First-principles data

We ran r2SCAN+U on Ni3 O6 U1 (I4/mmm, No. 139) and found that its maximum local moment m_max is 1.67 μB, its magnetisation μ0M is 0.00 T and its E(lowest non-FM order) − E(FM) is -85 meV per magnetic atom.
When Tl2Cd3(CN2)4 (C2/m) is calculated with r2SCAN+rVV10, the density ρ is 5.91 g/cm^3, the ΔE vs. competing phases is 26 meV per atom and the cohesive energy is 4.60 eV atom⁻¹.
When H2 Ni1 O2 (P-3m1, No. 164) is calculated with HSE, the calculated band gap is 4.88 eV. Experimentally, it has a band gap of 3.5 eV (powder, UV-Vis diffuse reflectance edge).
When Ir1 Lu2 Mn3 (P63/mmc, No. 194) is calculated with r²SCAN, the maximum local moment m_max is 3.49 μB, the magnetisation μ0M is 0.00 T, the absolute value of the spin polarization at EF is 0.0 % and the E(lowest non-FM order) − E(FM) is -211 meV per magnetic atom.